Simulation summary

Y2Si (space group Pnma)
functional: r²SCAN
density: 4.46 g/cm³
energy above competing phases: 55 meV/atom
cohesive energy: 4.94 eV/atom
states at Fermi level: 0.37 per eV per atom

V3MnNi8 (space group Fmmm, #69)
functional: r²SCAN
largest atomic moment: 3.21 μB
magnetisation: 0.00 T
size of the spin polarisation at Fermi level: 0.00 %
lead of parallel spins over the best other order: -23 meV per magnetic atom

Fe3As (space group P63/mmc), (11-20) surface
functional: r²SCAN
surface energy: 1.32 J/m2

Ag2HfGeO5 (space group C2/m)
functional: r²SCAN
density: 7.15 g/cm³
energy above competing phases: 103 meV/atom
cohesive energy: 5.19 eV/atom

Nb2Se3 (space group P6322)
functional: r²SCAN
calculated least direct gap: 0.45 eV
calculated band gap with spin-orbit coupling: 0.25 eV
observed: Nb2Se3 (P21/m): band gap = 0 eV (a metal, no gap)

lithium scandium oxide (space group Pnma, #62)
functional: HSE06
calculated least direct gap: 5.89 eV

TeSeO (space group P1)
functional: r²SCAN+rVV10
density: 5.30 g/cm³
energy above competing phases: 35 meV/atom
cohesive energy: 3.22 eV/atom

Zn3InN3 (space group Pmn21)
functional: r²SCAN
formation energy: 0.01 eV/atom